Simulation summary

With DFT-PBE, we obtain for HfTi3N4 [Pm-3m] a DOS within ~0.2 eV of EF of 0.425 states/eV per atom.
Calculations on Sr2BiNbO6 [I4/m] with MACE-MPA-0 (machine-learned potential) yield a volume of 15.4 Å³/atom.
With PET-OMat-S+D3(BJ) (machine-learned potential), we obtain for WMoSe4 [P-6m2] (-1.6% biaxial strain in the (0001) plane) a volume of 19.4 Å³/atom.
With Stillinger-Weber (force field), we obtain for 6H-ZnSe [P63mc] (+3% uniaxial strain along [1-100]) a volume of 23.0 Å³/atom. In the lab, unstrained ZnSe (F-43m) shows a volume of 22.55 Å³/atom (diffraction).